Computed values

PET-OMAD-S (machine-learned potential) run on rubidium bismuth niobium oxide Rb2BiNbO6 (space group Fm-3m) finished: bulk modulus = 137 GPa
DFT-PBE run on barium cadmium bismuth fluoride BaCdBiF (space group P4/nmm), +1% uniaxial strain along [001] finished: lowest optical phonon at the zone centre (negative if imaginary) = 26.07 cm⁻¹
DFT-PBE run on ordered In0.5Ga0.5N (space group P3m1), -4.5% uniaxial strain along [1-100] finished: volume = 13.6 Å³ per atom
DFT-PBEsol run on ordered W0.75Mo0.25O3 (space group P4), -1.2% biaxial strain in the (100) plane finished: energy relative to the unstrained cell = 2.749 meV/atom, mean in-plane stress, positive in tension = -2.474 GPa
MACE-MPA-0 (machine-learned potential) run on WZ aluminum arsenide (remark: without LO-TO splitting) finished: top optical phonon = 327 cm⁻¹ [observed: AlAs (zinc blende, F-43m): highest zone-centre phonon = 363 cm⁻¹ (Raman)]
DFT-r2SCAN run on AuTe2I (space group Pmma), +1.5% uniaxial strain along [001] finished: longest distance from Au to its first shell of neighbours = 2.714 Å, mean transverse strain = -0.535 %
SevenNet-l3i5 (machine-learned potential) run on intermetallic Mn2Fe2PdNi11 (space group Amm2) finished: energy of formation = -0.07 eV per atom
DFT-PBEsol run on barium mercury fluoride BaHgF4 (space group R-3m) finished: volume = 16.9 Å³ per atom